DFT results

barium titanium nitride BaTiN2 (space group P4/nmm, tetragonal)
functional: GAM
remark: doubtful
static permittivity: 47.3

ZrSrP2O8 (space group P-3m1, trigonal)
functional: SevenNet-0 (machine-learned potential)
shear modulus (Hill average): 35.37 GPa
Young's modulus (Hill average): 90.21 GPa
elastic constant C11: 154.8 GPa
elastic constant C12: 79.70 GPa
elastic constant C13: 29.40 GPa
elastic constant C33: 76.38 GPa

Ti2As (space group P-62m)
functional: LAK
energy of formation: -0.81 eV/atom

In5AlN4As2 (space group P3m1)
functional: PET-OMat-S (machine-learned potential)
bulk modulus: 83 GPa

SnBa2OS3 (space group Immm, orthorhombic)
functional: r2SCAN
energy of formation: -1.86 eV/atom

TaCr2Mn (space group F-43m), +2.4% biaxial strain in the (111) plane, other dimensions held
functional: HSE06
remark: without LO-TO splitting
top optical phonon: 292 cm-1

calcium magnesium germanide CaMgGe3 (space group Pmn21, orthorhombic)
functional: r2SCAN
density of states within about 0.4 eV of the Fermi level: 0.192 states/eV per atom
highest zone-centre vibration of the computed cell: 312.2 cm⁻¹

barium strontium oxide BaSr4O5 (space group C2/m, monoclinic)
functional: LDA
calculated smallest direct gap: 2.768 eV

delta′-NbN (space group P63/mmc), +1.6% uniaxial strain along [0001]
functional: r2SCAN
resistivity times mean free path, ρλ (in the basal plane): 32.23 10⁻¹⁶ Ω m²
resistivity times mean free path, ρλ (along c): 22.88 10⁻¹⁶ Ω m²
energy relative to the unstrained cell: 5.071 meV/atom
uniaxial stress, positive in tension: 9.648 GPa

tellurium trioxide (space group R-3c, rhombohedral), +3% strain along [0001], no Poisson relaxation
functional: LDA
calculated smallest direct gap: 0.970 eV

chalcopyrite copper aluminum sulfide, +3% strain along [001], no Poisson relaxation
functional: r²SCAN+D3(BJ)
remark: without LO-TO splitting
top optical phonon: 436 cm-1
measured: unstrained CuAlS2 (I-42d): highest zone-centre phonon = 446 cm⁻¹ (single crystal, 300 K, Raman scattering)

potassium gadolinium telluride KGdTe2 (space group R-3m, rhombohedral), uniaxial strain ε = +0.8% along [0001]
functional: PET-OMat-S (machine-learned potential)
energy relative to the unstrained cell: 0.215 meV/atom
uniaxial stress, positive in tension: 0.236 GPa

Pb2GeSn (space group R-3m, rhombohedral)
functional: TM
volume: 34.7 Å³/atom

niobium gallium carbide MAX phase (space group P63/mmc, hexagonal), biaxially strained by +1.6% in the (10-10) plane
functional: PBEsol
volume: 14.5 Å³/atom

copper indium tin antimonide Cu2In2SnSb (space group P-4m2, tetragonal)
functional: HISS
density of states within about 0.2 eV of the Fermi level: 0.315 states/eV per atom

ruthenium nickel palladium phosphide Ru4NiPd3P4 (space group P-43m, cubic)
functional: r2SCAN
remark: doubtful
density of states within about 0.4 eV of the Fermi level: 0.495 states/eV per atom

AuI (space group C2/m)
functional: PBEsol+D3(BJ)-ATM
remark: without LO-TO splitting
top optical phonon: 181 cm-1

Ti4CAs2N (space group P-3m1), on the lattice of Ti4CSb2N
functional: LDA
density of states within about 0.2 eV of the Fermi level: 0.607 states/eV per atom

MgHg3ZnTe5 (space group R3m), at 6 GPa
functional: PBEsol
volume: 29.5 Å³/atom

MoSTe (space group F-43m, cubic)
functional: PET-OMAD-S (machine-learned potential)
volume: 21.8 Å³/atom

LiAlS2 (space group R-3m)
functional: B1WC
calculated band gap: 2.94 eV

MnFe2Al2In intermetallic (space group I4/mmm, tetragonal)
functional: HSE12
remark: doubtful: the cell isn't fully relaxed
net moment: 1.51 μB/atom

NiNbAl2 intermetallic (space group P4/mmm, tetragonal)
functional: PBEsol
density of states within about 0.2 eV of the Fermi level: 0.560 states/eV per atom
mean Fermi velocity: 4.023 10⁵ m/s
shear modulus (Hill average): 88.75 GPa
Young's modulus (Hill average): 224.7 GPa
elastic constant C11: 257.4 GPa
elastic constant C12: 109.3 GPa

NiAsSe (space group Pmn21, orthorhombic)
functional: SevenNet-0 (machine-learned potential)
energy of formation: -0.30 eV/atom